rhombohedral Mg₄GaBi (R-3m, #166), Zn dopant on a Mg site (ZnMg) (10-fold site), 1 in 16
functional: PBEsol
density of states within about 0.4 eV of the Fermi energy: 0.178 states/eV per atom

cubic ZrPtGe (F-43m, #216)
functional: PBEsol
atomic volume: 19.2 Å^3/atom
experiment: ZrPtGe (Pnma): volume 16.91 Å³/atom (295 K, diffraction)

orthorhombic CaZn₃O₄(010) surface (Amm2, #38), 7.8 Å film
functional: PET-OMAD-S (machine-learned potential)
remark: doubtful: the cell's symmetry or starting geometry may have kept it from a lower structure
surface formation energy: 2.36 J/m²

monoclinic CoGe(100) surface, 11.4 Å film
functional: SevenNet-0 (machine-learned potential)
surface formation energy: 1.53 J/m²

RhCo (P-6m2)
functional: PBE
unit-cell parameter a: 2.659 Å
unit-cell parameter c: 4.202 Å

tetragonal Mo₂Ga₅(100) surface (P4/mbm, #127), 4.6 Å film
functional: LDA
WF: 4.55 eV

MoS₂, neutral S-on-Mo antisite (SMo) in a sheet, under +1.5% of biaxial strain in its plane, 36-atom cell
functional: PW91
VBM depth below vacuum: 5.58 eV

cubic AlGa₃As₄ (Pm-3m, #221)
functional: PBEsol
remark: doubtful: it includes the strain energy of another functional's geometry
ΔH_mix relative to AlAs (Fm-3m) and GaAs (Fm-3m): 4.263 meV atom⁻¹

CaFCl (P4/nmm), under +0.75% of biaxial strain in the (001) plane
functional: HSE06@PBE
theoretical largest energy gap near the Fermi level: 7.273 eV
theoretical gap between the highest occupied and lowest unoccupied levels: 7.273 eV

cubic Mg₃P₂(111) surface (Pn-3m, #224), 10.4 Å film
functional: r2SCAN
E_vac − E_CBM: 2.54 eV

In2SeS (P-3m1)
functional: SevenNet-0+D3(BJ) (machine-learned potential)
bulk modulus B_0: 36 GPa

monoclinic GaAl₅Sb₄As₂ (Pm, #6)
functional: PET-MAD-S 1.6 (machine-learned potential)
Voigt–Reuss–Hill shear modulus: 31.80 GPa
Young's modulus E in the Hill approximation: 80.06 GPa
highest zone-center phonon frequency of the computed cell: 355.6 cm⁻¹
ΔH_mix relative to GaAl₅As₆ (Pmm2) and GaAl₅Sb₆ (Pmm2): 18.18 meV atom⁻¹
isotropic Poisson ratio (VRH): 0.259
H_V (empirical estimate): 4.801 GPa

rhombohedral Zr₃Si₃N₈ (R3, #146), neutral N-site vacancy (VN) (next to 2 Si), 28-atom cell, from the pure elements
functional: LDA
remark: doubtful: it includes the strain energy of another functional's geometry
defect formation enthalpy ΔH_f: 4.57 eV

monoclinic Ge₂BiSb₃Te₈ (Pm, #6)
functional: r2SCAN
remark: doubtful: it includes the strain energy of another functional's geometry
formation energy from the elements: -0.11 eV atom⁻¹

ZrSiC2 (R3m), (11-20) surface, 8.2 Å film
functional: PBE+rVV10L
VBM depth below vacuum: 3.77 eV

monoclinic Ga₃AlSb₄(010) surface (Cm, #8), 10.8 Å film
functional: PBEsol
average distance from each atom to its closest neighbor: 2.640 Å
film thickness (nucleus to nucleus): 9.257 Å
shortest interatomic contact: 2.616 Å